First-principles data

Crystal & Symmetry & Method & V/N [Å3/atom] & experiment \\
\hline
WO2 & R3m & DFT (LDA) & 11 & WO2 (P21/c): volume = 11.09 Å³/atom (diffraction) \\
3R-MoS2 & R3m & PBE+D3(BJ) & 17 & volume = 17.68 Å³/atom (diffraction) \\